First-principles data

Q: What does HSE06@PBE give for In2AlAs3 (space group I-4m2) (using the In2AlP3 cell parameters)?
A: The calculated band gap is 1.70 eV.

As measured, MgZn3O4 (alloy, P63mc) has a band gap of 3.83 eV (film, optical absorption).
Q: What does PBE give for MgZn3O4 (space group P3m1) (+1.2% biaxial strain in the (0001) plane)?
A: The calculated band gap is 1.14 eV.

Q: What does r²SCAN give for ZrTa2C3 (space group P-3m1) ([0001] axis strained uniaxially by +1.6%)?
A: The calculated band gap is 0.00 eV.

Q: What does PBE0@PBE give for Ge2Ta2O7 (space group Fd-3m) (using the Sn2Ta2O7 cell parameters)?
A: The calculated band gap is 4.44 eV.

Q: What does HSEsol give for Hf2ZrTiO8 (space group Cmmm)?
A: The calculated band gap is 4.22 eV.

Task: estimate the LDA result for a nanosheet of CdBr2 (+0.75% in-plane biaxial strain).
Answer: calculated band gap 2.99 eV

Task: estimate the r2SCAN+SOC result for LiInAuSn (space group F-43m).
Answer: calculated band gap 0.00 eV

In experiments on unstrained WO3 (P21/c), the band gap is 2.7 eV.
Q: What does PBEsol give for WO3 (space group P-421m) ([110] axis strained uniaxially by +1%)?
A: The calculated band gap is 1.28 eV.

Q: What does HSE06@PBE give for ZrSi4C5 (space group P3m1)?
A: The calculated band gap is 1.37 eV.

Q: What does HSE06@PBE give for a sheet of Bi2InSbS6?
A: The calculated band gap is 1.65 eV.

Task: estimate the r²SCAN result for PtSi4 (space group P4/nbm).
Answer: calculated band gap 0.00 eV

Task: estimate the PBE result for Fe2Co2Ni (space group C2/m) (at 5 GPa).
Answer: calculated band gap 0.00 eV